Task: estimate the optPBE-vdW result for Ni$_{5}$Pt$_{3}$Mn$_{2}$ (P4/mmm).
Answer: total magnetic moment per atom 0.98 μB per atom

Task: estimate the SOGGA result for Cu$_{7}$Ni$_{5}$ (P3m1) (at 4.5 GPa).
Answer: total magnetic moment per atom 0.15 μB per atom

Q: What does HISS give for NdOI (P4/nmm)?
A: The total magnetic moment per atom is 1.00 μB per atom.

Q: What does GGA-PBEsol give for triiron tetraselenide (Fe$_{3}$Se$_{4}$) (C2/m) (-1% uniaxial strain along [100])?
A: The total magnetic moment per atom is 0.36 μB per atom.
As measured, unstrained Fe3Se4 (C2/m) has a saturation moment per atom of 0.1671 μB (powder, experimental value quoted from Tewari 2020).